Calculated properties

formula, symmetry, method, result, expt.
Ca5O12P3, P63/m, r2SCAN meta-GGA, interband part of Im ε(ω) at a photon energy of 3 eV 1.1; interband part of Im ε(ω) at a photon energy of 5 eV 0.40, -
NaNbO3, Pna21, r2SCAN meta-GGA, nearest-neighbour bond length d(Nb–O) 1.86 angstrom; nearest-neighbour bond length d(Na–O) 2.35 angstrom, -
Pd2PtGa, Fmmm, r2SCAN meta-GGA, single-crystal elastic constant C44 46.6 GPa; single-crystal elastic constant C55 52.5 GPa; single-crystal elastic constant C66 80.7 GPa, -
BaDy2Te4, Pnma, r2SCAN+rVV10, atomic volume 35.1 Å³ per atom, volume = 35.06 Å³/atom (diffraction)